DFT results

crystal	space group	system	functional	remark	result	experiment
CuTi	R-3m	-	DFT-PBEsol	-	density of states within about 0.2 eV of the Fermi energy 1.119 states/eV per atom	-
Mo	-	-	DFT (r2SCAN)	-	density of states within about 0.2 eV of the Fermi energy 0.567 states/eV per atom; ⟨vF⟩ 8.277 10⁵ m/s; Hill shear modulus 124.0 GPa; polycrystalline Young's modulus (Hill) 323.1 GPa; C11 489.6 GPa; C12 165.5 GPa	shear modulus 116 GPa (bcc), Young's modulus 331 GPa (298 K), C11 465 GPa (body-centered cubic, quoted earlier experiment), C12 176 GPa (single crystal, 293 K, ultrasonic)
AlSb	I-4m2	-	r2SCAN+D3(BJ)	-	density of states within about 0.2 eV of the Fermi energy 0.355 states/eV per atom; ⟨vF⟩ 12.38 10⁵ m/s	-
Ge2Si	Fm-3m	-	DFT (LDA)	-	density of states within about 0.2 eV of the Fermi energy 0.485 states/eV per atom; ⟨vF⟩ 11.95 10⁵ m/s	-
MnTaP2	P-3m1	on the lattice of MnVP2	PW91	-	density of states within about 0.2 eV of the Fermi energy 0.540 states/eV per atom; ⟨vF⟩ 3.420 10⁵ m/s; spin polarisation near the Fermi level -3.41 %; maximum local spin moment 1.525 μB	-
rock-salt InN	Fm-3m	-	TPSS	-	density of states within about 0.2 eV of the Fermi energy 0.012 states/eV per atom	-
L11 CuPt	R-3m	-0.5% biaxial strain in the (0001) plane	DFT-PBE	doubtful	density of states within about 0.2 eV of the Fermi energy 0.429 states/eV per atom	-
AgAlTe2	P-421m	-	DFT (LDA)	-	density of states within about 0.2 eV of the Fermi energy 0.128 states/eV per atom	-
Nb2CN	R-3m	+1.5% biaxial strain in the (10-10) plane	DFT-PBEsol	-	density of states within about 0.2 eV of the Fermi energy 0.318 states/eV per atom; ⟨vF⟩ 7.120 10⁵ m/s; total energy per atom referenced to zero strain 8.591 meV atom⁻¹; direction-averaged in-plane stress σip (positive for tension) 8.552 GPa	-
Cu4Ni3	C2/m	+1.5% uniaxial strain along [010]	DFT-PBEsol	doubtful	density of states within about 0.2 eV of the Fermi energy 0.841 states/eV per atom; spin polarisation near the Fermi level -12.77 %	-
NiCoCaP2	I-4m2	-	optB86b-vdW	-	density of states within about 0.2 eV of the Fermi energy 0.720 states/eV per atom; spin polarisation near the Fermi level -27.72 %; maximum local spin moment 0.492 μB	-
TaSi3C2Ge2	P3m1	-	rVV10	-	density of states within about 0.2 eV of the Fermi energy 0.361 states/eV per atom	-
InLi	R-3m	-	DFT-PBEsol	-	density of states within about 0.2 eV of the Fermi energy 0.466 states/eV per atom; ΔE relative to Fd-3m 114.9 meV atom⁻¹	-
VPtGeSi	Pm	-	SCAN	-	density of states within about 0.2 eV of the Fermi energy 0.559 states/eV per atom	-
MoW3	R-3m	+2% biaxial strain in the (0001) plane	PW91	-	density of states within about 0.2 eV of the Fermi energy 0.514 states/eV per atom; ⟨vF⟩ 7.547 10⁵ m/s	-
GeTiCSn	P3m1	on the lattice of GeSiCSn	AM05	doubtful	density of states within about 0.2 eV of the Fermi energy 0.328 states/eV per atom	-
MoHfTe4	-	free-standing 2D crystal, on the lattice of TiMoTe4	DFT (r2SCAN)	doubtful	density of states within about 0.2 eV of the Fermi energy 0.427 states/eV per atom	-
WSnSe4	-	free-standing 2D crystal	r2SCAN+rVV10	-	density of states within about 0.2 eV of the Fermi energy 0.291 states/eV per atom	-
Li3Ti	Pm-3m	-	DFT-PBE	-	density of states within about 0.2 eV of the Fermi energy 1.687 states/eV per atom; ⟨vF⟩ 1.284 10⁵ m/s	-
CoPtSi	F-43m	-	DFT (r2SCAN)	-	density of states within about 0.2 eV of the Fermi energy 0.435 states/eV per atom; ⟨vF⟩ 6.667 10⁵ m/s	-
GeSb	Pm-3m	-	DFT-PBEsol	-	density of states within about 0.2 eV of the Fermi energy 0.519 states/eV per atom; ⟨vF⟩ 14.53 10⁵ m/s	-
TiRu2Al	P4/mmm	+3% uniaxial strain along [001]	r2SCAN+D3(BJ)	-	density of states within about 0.2 eV of the Fermi energy 0.564 states/eV per atom; ⟨vF⟩ 4.149 10⁵ m/s; total energy per atom referenced to zero strain 12.09 meV atom⁻¹; axial stress under uniaxial loading (tensile positive) 9.440 GPa	-
Heusler LiAg2Sn	Fm-3m	-	DFT-PBEsol	-	density of states within about 0.2 eV of the Fermi energy 0.227 states/eV per atom; ⟨vF⟩ 12.26 10⁵ m/s	-
Ga-II	I-43d	-	DFT (LDA)	-	density of states within about 0.2 eV of the Fermi energy 0.401 states/eV per atom	-
PbInAg6	P4/mmm	-	DFT (LDA)	-	density of states within about 0.2 eV of the Fermi energy 0.281 states/eV per atom	-
PtPdTe2	P-3m1	-	DFT-PBE	-	density of states within about 0.2 eV of the Fermi energy 0.521 states/eV per atom; ⟨vF⟩ 5.584 10⁵ m/s	-
CuO4I	I-42m	on the lattice of AgO4I	revPBE+D3(BJ)	doubtful	density of states within about 0.2 eV of the Fermi energy 0.416 states/eV per atom	-
Pt2Ru	Immm	-	DFT-PBE	-	density of states within about 0.2 eV of the Fermi energy 1.605 states/eV per atom; ⟨vF⟩ 3.357 10⁵ m/s	-
Cr4N	P-43m	-	revPBE	-	density of states within about 0.2 eV of the Fermi energy 1.530 states/eV per atom	-
delta2-MoN	-	-1% uniaxial strain along [1-100]	RPBE	doubtful: the k-mesh, or the interpolation on it, may be too coarse	density of states within about 0.2 eV of the Fermi energy 0.477 states/eV per atom; ⟨vF⟩ 6.843 10⁵ m/s	-
VCr2As2I2	C2/m	+0.8% uniaxial strain along [001]	DFT-PBEsol	-	density of states within about 0.2 eV of the Fermi energy 0.382 states/eV per atom; spin polarisation near the Fermi level 46.87 %; maximum local spin moment 2.931 μB; total energy per atom referenced to zero strain 0.148 meV atom⁻¹; axial stress under uniaxial loading (tensile positive) 0.322 GPa	-
Au	Fm-3m	-	DFT-PBE	-	density of states within about 0.2 eV of the Fermi energy 0.292 states/eV per atom; ⟨vF⟩ 13.24 10⁵ m/s; Hill shear modulus 18.32 GPa; polycrystalline Young's modulus (Hill) 52.67 GPa; C11 154.4 GPa; C12 132.9 GPa	shear modulus 27 GPa, Young's modulus 74.5 GPa (fcc), C11 201.6 GPa (single crystal, 0 K), C12 157 GPa (fcc, single crystal, 298 K)